First-principles data

According to PBEsol, rhombohedral CsK2InCl6 (space group R3, #146) (-2% isotropic strain within the (0001) plane) has a volume of 33.3 Å³/atom.
According to r2SCAN, monoclinic TiY3N4 (space group Pm, #6) has a volume of 15.7 Å³/atom.
At the optPBE-vdW level, cubic Nb3As (space group Pm-3n, #223) shows a volume of 17.1 Å³/atom. When Nb3As (P42/n) is measured, the volume is 17.22 Å³/atom (diffraction).
At the rSCAN level, orthorhombic Li2GeSe3 (space group Imm2, #44) (-1% isotropic strain within the (001) plane) shows a volume of 23.4 Å³/atom.
At the PBEsol level, monoclinic In2GaAs2Sb (space group Cm, #8) shows a volume of 28.2 Å³/atom.
At the B3LYP level, stannite Cu2ZnSiTe4 (space group I-42m) (-0.75% uniaxial strain along [110]) shows a volume of 28.3 Å³/atom.
According to r2SCAN+rVV10, tetragonal CaHfAu2 (space group P4/mmm, #123) has a volume of 21.3 Å³/atom.
At the PBEsol level, orthorhombic YNiB2 (space group Amm2, #38) (uniaxial [100] strain of +2.25%) shows a volume of 13.5 Å³/atom.
At the rVV10 level, tetragonal CaHf2Pt2 (space group I4/mmm, #139) shows a volume of 23.5 Å³/atom.
According to r2SCAN, Lu8Si5C (space group I-4) has a volume of 21.1 Å³/atom.
According to PBEsol0, orthorhombic Ga3AlNP3 (space group Pmm2, #25) has a volume of 17.4 Å³/atom.
At the PBE0-1/3 level, triclinic GeB2ZrS3O3 (space group P1, #1) shows a volume of 17.5 Å³/atom.